1. Pt5S3Se5Te2 (P3m1, no. 156), at 2 GPa: BEEF-vdW D(E) averaged from about 0.4 eV below to about 0.4 eV above EF 0.302 states/eV per atom
2. Mg4SeTe3 (R3m, no. 160), -0.8% biaxial strain parallel to (0001): r2SCAN meta-GGA lattice constant a 4.442 Å, lattice parameter c 44.24 Å, ρ 3.684 g/cc, avg. NN distance rNN 2.702 Å, shortest Te–X distance (X in the first shell) 2.761 Å, longest Te–neighbour distance in the first coordination sphere 2.793 Å
3. L10 TaIr: DFT (PBEsol) atomic volume 15.6 Å^3/atom [observed: TaIr (Pmma): volume = 15.47 Å³/atom (diffraction)]
4. Pd2GaAl2 (C2/m, no. 12): HSE06 hybrid DFT theoretical Eg 0.00 eV
5. RbHgBiBr5Cl (P1, no. 1): DFT (PBEsol) bulk modulus B 10 GPa
6. Ga2AlSb2As (Imm2, no. 44): DFT (PBEsol) direction-averaged hole mass mh (harmonic mean) 0.088 mₑ, G_VRH 33.65 GPa, Young's modulus (Voigt–Reuss–Hill average) 84.54 GPa, polycrystalline Poisson's ratio ν (Hill average) 0.256, empirically estimated Vickers hardness 5.082 GPa
7. K2MgI4 (I4/mmm): BLYP lowest optical-branch frequency at the BZ center (negative for an imaginary mode) -25.14 cm⁻¹, mean clamped-ion dielectric constant 3.141, long-wavelength refractive index n∞ averaged over polarisation directions 1.772, birefringence Δn (ne − no) -0.027
8. Na2MgGeSe4 (I-4, no. 82), at 1 GPa: r2SCAN meta-GGA (remark: without LO-TO splitting) top zone-centre optical mode 322 cm⁻¹
9. Sc3MgAg2 (P4/mmm): AM05 formation enthalpy -0.20 eV/atom
10. cubic potassium tantalum oxide: r2SCAN meta-GGA (remark: without LO-TO splitting) top zone-centre optical mode 531 cm⁻¹ [observed: highest zone-centre phonon = 543 cm⁻¹ (powder, 300 K, infrared reflectivity)]
11. bismuth orthoniobate (Pbcn, no. 60): r2SCAN+D3(BJ) lowest optical-branch frequency at the BZ center (negative for an imaginary mode) -38.00 cm⁻¹, mean clamped-ion dielectric constant 5.756, long-wavelength refractive index n∞ averaged over polarisation directions 2.399
12. lutetium monosilicide (Cmcm, no. 63): HSE06 hybrid DFT D(E) averaged from about 0.2 eV below to about 0.2 eV above EF 0.360 states/eV per atom
13. YZrCu2Sn2 (P-6m2, no. 187): DFT (PBEsol) (remark: without LO-TO splitting) top zone-centre optical mode 220 cm⁻¹
14. magnesium telluride (R-3m, no. 166), +1% biaxial strain parallel to (0001): rev-vdW-DF2 E_strain 1.524 meV atom⁻¹, ⟨σ∥⟩ (tension positive) 0.723 GPa
15. Pb5SnS5Se (P3m1, no. 156), +1.2% biaxial strain parallel to (0001): r2SCAN meta-GGA theoretical Eg 0.37 eV
16. ZnSb2Se (R3m): PBEsol+D3 atomic volume 27.1 Å^3/atom